Simulation summary

| crystal | symmetry | case | method | remark | result | experimental value |
|---|---|---|---|---|---|---|
| ScGe2SbTe5 | P3m1 | - | r2SCAN0 | - | theoretical direct band gap 1.247 eV | - |
| PbZrO3 | P4mm | - | LAK | doubtful: it includes the strain energy of another functional's geometry | ΔE (vs. Pm-3m phase) -45.02 meV per atom | - |
| Ti4VC5 | R-3m | - | GFN1-xTB (tight binding) | - | incompressibility 264 GPa | - |
| NiAs2O6 | P-31m | (0001) plane strained biaxially by +2% | PBE | - | lattice strain Δd/d0 of the (0001) planes -1.265 % | - |
| TaZrCN | P3m1 | - | PBEsol | - | incompressibility 268 GPa | - |
| Hf5Si3 | P63/mcm | - | r²SCAN | - | DOS within ~0.4 eV of EF 0.455 states/eV per atom | - |
| Sn3N4 | I-43d | - | PET-OMat-S+D3(BJ) (machine-learned potential) | - | VRH shear modulus G 31.24 GPa; Young's modulus E in the Hill approximation 81.67 GPa; elastic constant C11 81.09 GPa; elastic constant C12 65.37 GPa; elastic constant C44 70.83 GPa | Sn3N4 (γ, spinel, Fd-3m): shear modulus = 64 GPa (nanoindentation) |
| SnGeSi4 | P-1 | -1.5% uniaxial strain along [010] | PBEsol | - | strain energy per atom 2.094 meV per atom; uniaxial stress (tension positive) -1.976 GPa | - |
| Nb2AsP | Imm2 | (001) plane strained biaxially by -1.5% | LAK | - | theoretical E_gap 0.00 eV | - |
| TaMo2S5Se | - | 2D sheet | WC | - | DOS within ~0.2 eV of EF 0.335 states/eV per atom | - |
| zincblende HfC | - | - | SevenNet-l3i5 (machine-learned potential) | - | cell volume per atom 16.0 Å³ per atom | - |
| HfVS4 | - | 2D sheet, uniaxial ΔL/L0 = +0.8% along the in-plane direction orthogonal to a shortest lattice vector | PBE | - | DOS within ~0.2 eV of EF 0.459 states/eV per atom; spin polarization around the Fermi energy 94.71 %; highest spin magnetic moment among all atomic sites 1.063 μ_B; strain energy per atom 0.427 meV per atom; uniaxial stress (tension positive) 0.558 N/m | - |
| CdCuW2O8 | P2 | - | PBEsol | - | cell volume per atom 11.7 Å³ per atom | - |
| RbYS2 | R-3m | (11-20) plane strained biaxially by -2% | PBE | without LO-TO splitting | highest phonon wavenumber at q = 0 (without LO–TO splitting) 270 cm⁻¹ | - |
| AlTaO4 | Cmc21 | [001], [010] shear strain component = +2.25% | r²SCAN | doubtful | harmonic average of the effective mass of holes over crystal directions 1.317 m_0 | - |
| HfSSe | P2/m | +1% strain applied along the [001] axis | rev-vdW-DF2 | - | theoretical E_gap 0.52 eV | - |
| RbO4I | F-43m | - | AM05 | doubtful | harmonic average of the effective mass of holes over crystal directions 2.565 m_0 | - |
| rocksalt PbS | Fm-3m | - | PET-OMAD-S (machine-learned potential) | - | cell volume per atom 25.7 Å³ per atom | volume = 26.15 Å³/atom (diffraction) |
| IrPdSi2 | Pmn21 | (001) plane strained biaxially by -3% | r²SCAN | - | unit cell dimension a 3.404 Å; length of lattice vector b 5.284 Å; lattice parameter c 6.232 Å; ρ 10.51 g/cc; mean NN distance 2.386 Å; minimum distance from Ir to its nearest neighbors 2.404 Å | - |
| rhombohedral BaTiO3 | R3m | - | PBE | - | theoretical E_gap 2.62 eV | BaTiO3 (perovskite): band gap = 3.2 eV (approximate, undoped) |
| Ga4Al2P5Sb | Pm | - | HSE06 | - | theoretical direct band gap 1.359 eV | - |
| InGaScAlO6 | Cm | (001) plane strained biaxially by -1.5% | MACE-MPA-0 (machine-learned potential) | - | strain energy per atom 5.020 meV per atom; direction-averaged in-plane stress σip (positive for tension) -4.475 GPa | - |
| TaP | P-62m | - | LDA | - | elastic constant C33 305.5 GPa; elastic constant C44 90.34 GPa | - |
| Bi3SbSe6 | - | 2D sheet | PBEsol | - | unit cell dimension a 4.084 Å; length of lattice vector b 7.079 Å; mean NN distance 2.846 Å; height difference Δz between the highest and lowest atoms 6.965 Å; minimum distance from Se to its nearest neighbors 2.733 Å; maximum first-shell bond length around selenium 3.076 Å | - |